[r2SCAN meta-GGA] Li2MoF6 (space group P312), -0.5% biaxial strain in the (0001) plane: mean atomic volume = 10.9 A^3/atom; vs observed: unstrained Li2MoF6 (P42/mnm): volume 11.21 Å³/atom (diffraction)
[GGA-PBEsol] Y2Co5Sb2 (space group P4/mmm): mean atomic volume = 16.6 A^3/atom
[GFN1-xTB (tight binding)] Pb4ZnSe3Te2 (space group R-3m): mean atomic volume = 26.8 A^3/atom
[LAK] CuSr (space group I4/mmm): theoretical band gap = 0.00 eV
[HSE06 hybrid DFT] TiAl2BaO6 (space group R-3), R-3 ordering, 33% unlike pairs: density = 4.055 g cm⁻³, average distance from each atom to its closest neighbor = 1.927 Å, unit-cell parameter a = 4.980 Å, lattice parameter c = 38.34 Å
[GGA-PBEsol] TiSe (space group P63/mmc), with the lattice vectors of TiPo (remark: without LO-TO splitting): highest Γ-point phonon frequency = 127 cm⁻¹
[HSE06 hybrid DFT] MgNiGe2 (space group Cmcm): mean atomic volume = 16.4 A^3/atom
[GGA-PBEsol] CrSrLi2O4 (space group I-42m): incompressibility = 89 GPa